Computed values

crystal & symmetry & system & experiment & theory & remark & result \\
\hline
BePb₃S₄ & R-3m & - & - & PBEsol & - & volume 22 Å³/atom \\
MgGa₂Te₄ & I422 & external pressure of 4 GPa & - & LDA & - & density of states within about 0.2 eV of the Fermi energy 0.104 states/eV per atom \\
Ti₆In₂O & Fm-3m & - & - & HSE06 & - & calculated bandgap 0.4 eV \\
Na₂UO₃ & C2/m & - & - & r2SCAN+SOC & - & maximum site-projected spin moment 1.923 μ_B; largest orbital moment magnitude on any atom 1.003 μ_B \\
TiCoNi₂ & P4/mmm & fixed TiNi₂Pd cell & - & r²SCAN & - & elastic tensor component C12 82.84 GPa; elastic tensor component C13 92.67 GPa; elastic tensor component C33 222.0 GPa; elastic tensor component C44 107.8 GPa; maximum site-projected spin moment 1.289 μ_B; Poisson's ratio (Voigt–Reuss–Hill average) 0.240 \\
Sc2VAsO8 & I-4 & +1% uniaxial strain along [001] & - & DSH & - & calculated bandgap 5.4 eV \\
alpha-silver gallium oxide & - & +1.6% uniaxial deformation along [0001], cell otherwise fixed & - & r²SCAN & doubtful & orientationally averaged effective hole mass (harmonic average) 0.729 mₑ \\
BaSrLaTaO₆ & Cm & - & - & vdW-DF-C09 & doubtful: it includes the strain energy of another functional's geometry & heat of formation -3.4 eV per atom \\
V₁₅Fe & Cmmm & external pressure of 4 GPa & - & PBEsol & - & density of states within about 0.4 eV of the Fermi energy 1.387 states/eV per atom \\
VNbFe₄ & F-43m & - & - & SCAN & doubtful: the cells may be in different spin or electronic states, so their differences needn't come from the stated change & net spin moment 1.6 μ_B/atom \\
GeSiO₄ & Cmmm & - & - & MACE-MPA-0 (machine-learned potential) & - & heat of formation -2.3 eV per atom \\
Sc2In2P3F3 & C2 & -1.5% uniaxial strain along [010] & - & GW (G₀W₀@PBE) & - & calculated smallest direct gap 1.344 eV \\
bismuthinite (Bi2S3) & Pnma & +3% biaxial strain in the (100) plane & Bi2S3 (Pnma): a = 11.354, b = 3.991, c = 11.188 Å (diffraction, on the paper's own axes); unstrained Bi2S3 (Pnma): density = 7 g/cm³ & r2SCAN+D3(BJ) & - & lattice constant a 11.06 Å; cell length b 4.101 Å; unit cell dimension c 11.40 Å; crystal density 6.604 g/cm3; average nearest-neighbor distance 2.642 Å; minimum first-shell distance around S 2.582 Å \\
V₂Pd₂GeSi & Pmc2₁ & fixed Ta₂Pd₂GeSi cell & - & r2SCAN+D3(BJ)-ATM & - & net spin moment 0.6 μ_B/atom \\
C8H12O4 & P-1 & - & - & r2SCAN+D3(BJ) & - & Hill-averaged shear modulus GH 9.77 GPa; E_Hill 24.53 GPa; Poisson's ratio (Voigt–Reuss–Hill average) 0.255 \\
CdI2-type nickel dioxide & - & under uniaxial strain of -1.6% in the [1-100] direction & - & r2SCAN+D3(BJ) & doubtful & electron effective mass 0.84 mₑ \\
Ba₄PbO₅ & I4 & - & - & r²SCAN & - & calculated bandgap 2.7 eV \\
ZrWCSi & R3m & - & - & LDA & doubtful: it includes the strain energy of another functional's geometry & heat of formation -0.4 eV per atom \\
Cu₃SbTe₄ & I-42m & - & - & r²SCAN & - & lattice constant a 6.078 Å; unit cell dimension c 12.09 Å; crystal density 6.120 g/cm3; average nearest-neighbor distance 2.596 Å \\
PdSiSe₃ & C2/m & under uniaxial strain of -1% in the [100] direction & - & r2SCAN+rVV10 & - & volume 24 Å³/atom \\
C10H10F6ClN2P & C2/m & +1.5% shear strain between [100] and [010] & - & rVV10 & - & energy relative to the unstrained structure 0.009 meV per atom; shear stress component 0.018 GPa \\
NaAuSe & P6₃/mmc & - & - & PBEsol & - & bulk elastic modulus 42 GPa \\
V₂Se₃ & C2/m & - & - & HSE06+D3(BJ) & doubtful: it includes the strain energy of another functional's geometry & heat of formation -0.8 eV per atom \\
Fe2Ir2Pd3 & R3m & - & - & MACE-MPA-0 (machine-learned potential) & - & bulk elastic modulus 201 GPa \\